Relaxed structures from a DFT study of ZnTe (F-43m) with P on 6.25% of the Te sites (1.1×10²¹ cm⁻³); periodic array of neutral dopants, at the undoped r2SCAN+rVV10 lattice

They can include metastable forms, forms that only their symmetry keeps from distorting, and reference structures, such as a clean host or a free molecule. Many lattices were held, and may come from another functional.

A doped cell (Zn16PTe15), relaxed in r2SCAN on the undoped crystal's lattice:
{"group": "I-43m", "cell": {"a": 12.163}, "sites": [["P", "2a", 0, 0, 0], ["Te", "6b", 0, 0, 0.5], ["Te", "24g", 0.0014, 0.2471, 0.7529], ["Zn", "8c", 0.1105, 0.1105, 0.8895], ["Zn", "24g", 0.1259, 0.3735, 0.6265]]}
